rSCAN gives neutral V_N in WC-type niobium mononitride (Nb-rich environment, 36 atoms per supercell) (remark: doubtful: it includes the strain energy of another functional's geometry) a defect formation energy of 2.09 eV.
DFT (LDA) predicts that neutral V_Se (site 2 of 3) in a sheet of Bi2Sb2Se3Te3 (20 atoms per supercell) (remark: doubtful) has an electron affinity of 4.60 eV.
DFT-PBE predicts that a (11-20) slab of tantalum niobium carbide TaNbC [P3m1, no. 156] (film thickness 7.8 Å) has a mean distance to the nearest neighbour of 2.127 Å, a distance between the film's outermost nuclei of 6.121 Å and a shortest distance between two atoms of 2.093 Å.
SevenNet-0 (machine-learned potential) gives intermetallic Fe4Ni [Fmmm, no. 69] (remark: without LO-TO splitting) a top optical phonon of 269 cm-1.
DFT (LDA) predicts that a (0001) slab of A-type yttria (film thickness 17.4 Å) has a computed band gap of 4.11 eV. As measured, bulk Y2O3 (cubic, Ia-3) has a band gap of 5.6 eV.
DFT-PBE gives zinc-blende cadmium selenide a volume of 30.0 Å³/atom. Experiment gives CdSe (P63mc) a volume of 28.05 Å³/atom (diffraction).
PET-OMat-S (machine-learned potential) predicts that Zn_In in a sheet of indium gallium selenide InGa3Se4 (1 out of 4) has a substitution energy of 0.21 eV.
PET-OMAD-S (machine-learned potential) predicts that the palladium tin lead germanide Pd8SnPb3Ge4 [Cm, no. 8] has a shear modulus (Hill average) of 33.40 GPa, a Young's modulus (Hill average) of 91.12 GPa, a highest zone-centre vibration of the computed cell of 229.2 cm⁻¹, an energy of mixing from Pd2SnGe and Pd2PbGe in the Pmn21 structure of 1.754 meV/atom, a Poisson's ratio (Hill average) of 0.364 and a longitudinal speed of sound in a polycrystal of 3.797 km/s.